Calculated properties

CaHf2N3 [C2/m] was studied in r²SCAN, where its net magnetization equals 0.00 μ_B/atom.
Within perturbation theory (r2SCAN), LuSc5Au6Sb8 [I-4] (temperature: 600, bands: hse06, carriers: electrons, doping: 19) is found to have a clamped-ion permittivity ε_∞ used for AMSET transport calculations of 27.1.
Within r2SCANh, Li2Ge2Te3 [R-3m] is found to have a formation enthalpy of -0.45 eV per atom.
La2IrO6 [P21/c] was studied in HSE, where its calculated band gap equals 2.00 eV.
AlN [F-43m] (temperature: 300) was studied in r²SCAN, where its c-axis κ_lat at 300 K from first-principles Boltzmann transport (r²SCAN) equals 312.84 W/m-K. In the lab, AlN (P63mc) shows a thermal conductivity of 260 W/(m K) (ceramic, >99.8% purity).
Within Boltzmann equation in r2SCAN, LuBeAsTe [P3m1] (temperature: 300) is found to have a κ_l,avg at T = 300 K (r²SCAN) of 8.76 W/m-K, a minimum over directions of the lattice thermal conductivity κ_l at 300 K from r2SCAN Boltzmann transport of 8.21 W/m-K, a max-to-min anisotropy ratio of the phonon thermal conductivity at 300 K from r²SCAN BTE calculations of 1.10, a mean fractional phonon linewidth ⟨Γ/ω⟩ at T = 300 K from r²SCAN of 0.9 % and a fraction of the phonon thermal conductivity carried by interband tunneling at 300 K (r2SCAN BTE) of 0.54 %.
V2O5 [C2/m] (without spin polarization) was studied in r2SCAN+D4, where its density ρ equals 3.42 g/cm3. Experiment gives V2O5 (rhombic, Pmmn) a density of 3.357 g/cm³ (291 K).
ScHf3S6 [C2/m] was studied in r2SCAN+rVV10, where its hyperbolic bandwidth equals 0.18 eV, its C* equals 23, its CIE L* equals 47, its redness (a*) equals 20, its b* component in CIE L*a*b* color space equals -12 and its minimum plasma energy over polarizations equals 3.37 eV.
Mn3B4 [Immm] was studied in r2SCAN, at 300 K with vibrations, where its vibrationally corrected r²SCAN volume at 300 K equals 8.23 Å³ per atom. When Mn3B4 (Immm) is measured, the volume is 8.24 Å³/atom (diffraction).
Within the Boltzmann equation for a metal (r2SCAN, scaled by Ziman's formula, with PBEsol's spin-orbit correction), Sc2TaReC4 [P63/mmc] (spin-orbit: if heavy) is found to have a phonon contribution to the resistivity at 77 K from Ziman's formula with the r2SCAN functional and any spin-orbit coupling (SOC) correction of 3.19 uOhm cm.
Within HSE06 with independent particles, at long wavelengths, CuZn2AlTe4 [I-42m] (wavelength: 248) is found to have a long-wavelength refractive index (HSE06-IPA) of 2.69 and a zero-frequency IPA birefringence from the HSE06 band structure of 0.005.
Within r²SCAN, HfTaSi [P4/nmm] is found to have a density ρ of 12.11 g/cm3, an E_compound − E_competing phases of 45 meV/atom, a cohesion energy of 7.03 eV per atom and a DOS at the Fermi level of 0.35 per eV per atom.